DFT results

Compound & Space group & Case & measured & Method & Remark & Result \\
\hline
AlSi & P2$_{1}$/m, no. 11 & - & - & r²SCAN & - & volume 16.3 Å3/atom \\
ordered InP$_{0.8}$Sb$_{0.2}$ & I$\bar{4}$m2, no. 119 & -3% biaxial strain in the (001) plane, other dimensions held & - & PET-OMAD-S (machine-learned potential) & - & minimum optical phonon frequency ω$_{min}$ at the Γ point (imaginary modes negative) 31.61 cm-1 \\
Ra$_{2}$MgCaSe$_{4}$ & P2/m, no. 10 & - & - & r²SCAN+D3(BJ) & - & static dielectric constant κ 17.0 \\
HfTiWSn & P4mm, no. 99 & - & - & GGA-PBEsol & - & mean density of states in a window of roughly ±0.2 eV centred on E$_{F}$ 0.541 states/eV per atom; Fermi velocity averaged over the Fermi surface 3.429 10⁵ m/s; G$_{VRH}$ 60.79 GPa; Young's modulus (Voigt–Reuss–Hill average) 161.3 GPa; single-crystal elastic constant C11 214.7 GPa; single-crystal elastic constant C12 136.5 GPa \\
Ni3Pd & I4/mmm & - & Ni0.75Pd0.25 (alloy, Fm-3m): saturation moment per atom 0.59 μB & SCAN & - & magnetization M 0.69 μB per atom \\
YTa$_{3}$Al$_{8}$ & R3m, no. 160 & - & - & r²SCAN & - & ρ 7.053 g/cc; ⟨d$_{NN}$⟩ 2.704 angstrom; a 5.185 angstrom; unit cell dimension c 25.72 angstrom; average nearest-neighbor distance at the 16-coordinate Ta site 3.073 angstrom \\
ScNiGa & P6$_{3}$/mmc, no. 194 & - & - & HSE & doubtful: it includes the strain energy of another functional's geometry & formation energy per atom -0.68 eV/atom \\
CaRu$_{2}$GeAs & I4mm, no. 107 & +0.5% biaxial strain in the (100) plane & - & HSE & - & mean density of states in a window of roughly ±0.2 eV centred on E$_{F}$ 0.380 states/eV per atom; energy relative to the unstrained structure 0.627 meV atom⁻¹; mean in-plane normal stress in the tension-positive convention 1.138 GPa \\
fergusonite YTaO$_{4}$ & C2/c, no. 15 & at 4.5 GPa & - & HSE & - & d$_{max}$ from O to its first coordination shell 1.938 angstrom; volume change -2.602 % \\
BaSi$_{2}$ & P6/mmm, no. 191 & - & a = 4.39, c = 4.83 Å (diffraction); BaSi2 (orthorhombic BaSi2 type, Pnma): density 3.54 g/cm³ & GGA-PBEsol & - & ρ 4.430 g/cc; ⟨d$_{NN}$⟩ 2.722 angstrom; a 4.091 angstrom; unit cell dimension c 5.003 angstrom; minimum distance from Ba to any other atom 3.441 angstrom \\
W5Ti3 & Pm & - & - & r²SCAN & - & mean density of states in a window of roughly ±0.2 eV centred on E$_{F}$ 0.901 states/eV per atom \\
BeZn5Te6 & P3m1 & - & - & GGA-PBEsol & without LO-TO splitting & maximum zone-center phonon frequency (no LO-TO splitting) 459 cm-1 \\
Ta$_{3}$Ni & Pm$\bar{3}$n, no. 223 & - & - & PBEsol+DMFT & - & maximum dynamically screened moment of a d shell in the paramagnetic state 0.066 μB; maximum instantaneous local moment of a d shell 1.092 μB; ratio of the quasiparticle effective mass to the band mass 1.073 \\
Sr$_{2}$BaGa & P4mm, no. 99 & - & - & r²SCAN & - & ρ 3.585 g/cc; ⟨d$_{NN}$⟩ 3.577 angstrom; a 4.091 angstrom; unit cell dimension c 10.58 angstrom; average nearest-neighbor distance at the 8-coordinate Ga site 3.435 angstrom \\
Pb$_{4}$GeS$_{3}$Se$_{2}$ & I4mm, no. 107 & - & - & PET-MAD-S 1.6 (machine-learned potential) & - & formation energy per atom -0.57 eV/atom \\
Sn$_{3}$O$_{4}$ & P2$_{1}$/c, no. 14 & - & Sn3O4 (P21/c): band gap 2.61 eV (nanostructure, diffuse reflectance) & HSE & - & calculated energy gap 2.49 eV \\
TaPd & P4/nmm, no. 129 & - & - & HSE & - & volume 16.3 Å3/atom \\
TiPtS$_{2}$Se$_{2}$ & P3m1, no. 156 & - & - & RPA@r²SCAN & - & formation energy per atom -0.88 eV/atom \\
CaMgS2O8 & P-3m1 & - & - & DD-r²SCANH & - & calculated direct band gap 10.34 eV \\
Ti2AuH2 & I4/mmm & - & - & GGA-PBEsol & - & volume 10.7 Å3/atom \\
ordered Hf$_{0.5}$Zr$_{0.5}$GeO$_{4}$ & Cm, no. 8 & at 10 GPa & - & r²SCAN & - & static dielectric constant κ 11.2 \\
TiTaN$_{2}$ & P$\bar{3}$m1, no. 164 & - & - & GGA-PBEsol & - & formation energy per atom -1.40 eV/atom \\
Ce2Fe3CoP4 & C222 & - & - & HSE & - & calculated energy gap 0.00 eV \\
In$_{3}$AlN$_{2}$SbP & Cm, no. 8 & - & - & optB88-vdW & - & mean density of states in a window of roughly ±0.4 eV centred on E$_{F}$ 0.118 states/eV per atom \\